Calculated properties

PET-OMAD-S (machine-learned potential) gives hexagonal Na$_{3}$Sb (-0.75% biaxial strain in the (0001) plane) an energy relative to the unstrained cell of 0.570 meV/atom and a mean in-plane stress, positive in tension of -0.430 GPa.
PBEsol predicts that GaSb (+1.5% uniaxial strain along [111]) (remark: without LO-TO splitting) has a highest zone-center phonon frequency of 218 cm-1. As measured, unstrained GaSb (zinc blende, F-43m) has a highest zone-centre phonon of 225.6 cm⁻¹ (Raman scattering).
PBE gives open-framework Si (Si24) (at 6 GPa) a longest distance from Si to its first shell of neighbours of 2.356 Å and a change in volume of -6.557 %.
PBE predicts that MgAl2ZrO6 (R32) has a mean electron effective mass of 0.66 m_e.
PBEsol predicts that monoclinic Al$_{3}$Cd$_{2}$GaS$_{8}$ (C2, no. 5) (+4.5% biaxial strain in the (010) plane, other dimensions held) has a calculated band gap of 2.15 eV.
PET-OMAD-S (machine-learned potential) predicts that Mo has a longitudinal speed of sound in a polycrystal of 6.060 km/s, a transverse speed of sound in a polycrystal of 2.981 km/s and an elastic Debye temperature of 401.1 K. When Mo (Im-3m) is measured, the longitudinal speed of sound is 6.25 km/s (298 K), the transverse speed of sound is 3350 m/s (bcc) and the Debye temperature is 380 K (approximate value).
WC predicts that ZrTaCN (P4/mmm) has a density of states within about 0.2 eV of the Fermi level of 0.331 states/eV per atom and a mean Fermi velocity of 8.682 10⁵ m/s.
vdW-DF-cx predicts that CdCl2-type CoCl2 (R-3m) has a net magnetic moment of 1.00 μB/atom.
r2SCAN+rVV10 predicts that cubic BaO$_{6}$SnSrZr (F$\bar{4}$3m, no. 216) has a calculated smallest direct gap of 5.170 eV.
HSE06@PBE predicts that Na3TaNb2O9 (P-3m1) (+3% biaxial strain in the (0001) plane, other dimensions held) has a calculated smallest direct gap of 3.660 eV.
PBE predicts that tetragonal NiSe (P4$_{2}$/mmc, no. 131) has a volume of 19.4 Å³/atom. When NiSe (P63/mmc) is measured, the volume is 15.55 Å³/atom (diffraction).
PET-MAD-S 1.6 (machine-learned potential) gives HfZrSi2O8 (I-4m2) (+2.4% uniaxial strain along [100]) an energy relative to the unstrained cell of 6.785 meV/atom and a uniaxial stress, positive in tension of 8.035 GPa.
LDA predicts that B2 HfCo (Pm-3m) (remark: not the ground state; doubtful) has a density of states within about 0.2 eV of the Fermi level of 1.079 states/eV per atom and a largest spin moment on one atom of 0.000 μB.
PBE+rVV10L predicts that monoclinic S$_{4}$V$_{3}$ (C2/m, no. 12) has a density of states within about 0.2 eV of the Fermi level of 0.467 states/eV per atom, a spin polarisation near the Fermi level of 6.90 % and a largest spin moment on one atom of 1.557 μB.
PBE predicts that monoclinic Cd$_{6}$Hg$_{2}$MgTe$_{10}$Zn (Pm, no. 6) (+1% biaxial strain in the (001) plane) has a longest distance from Te to its first shell of neighbours of 2.896 Å and a strain normal to the (001) plane of -0.751 %.
PBEsol gives a two-dimensional structure of MoTe$_{4}$W (+1.6% biaxial strain in its plane) (remark: without LO-TO splitting) a highest zone-center phonon frequency of 284 cm-1.
PBE+D3(BJ) gives trigonal I$_{2}$V (P$\bar{3}$m1, no. 164) a bulk modulus of 23 GPa. As measured, it has a bulk modulus of 27.4 GPa.
LDA predicts that orthorhombic Mg$_{2}$O$_{4}$Pt (Imma, no. 74) has a lattice constant a of 5.868 Å, a lattice constant b of 6.101 Å, a lattice constant c of 8.418 Å, a density of 6.782 g/cm³, a mean distance to the nearest neighbour of 1.981 Å and a shortest distance from O to its first shell of neighbours of 1.930 Å.
r2SCAN predicts that trigonal Hg$_{2}$Pb$_{3}$Te$_{6}$Zn (P3m1, no. 156) has a volume of 39.4 Å³/atom.
PBEsol predicts that cubic AlO$_{4}$Ru$_{2}$ (Fd$\bar{3}$m, no. 227) has a volume of 10.3 Å³/atom.
r2SCAN predicts that orthorhombic CdSe$_{3}$Zn$_{2}$ (Cmc2$_{1}$, no. 36) (on the lattice of Zn2CdS3) has a mean electron effective mass of 0.14 m_e.
r2SCAN predicts that hexagonal AlBBiPd$_{6}$ (P$\bar{6}$, no. 174) (-1.2% uniaxial strain along [0001]) has a mean transverse strain of 0.462 %.
PBE gives orthorhombic NiPdSi$_{2}$ (Pmc2$_{1}$, no. 26) a formation energy of -0.51 eV/atom.
MACE-MPA-0 (machine-learned potential) gives TiCrCo4 (F-43m) a bulk modulus of 182 GPa.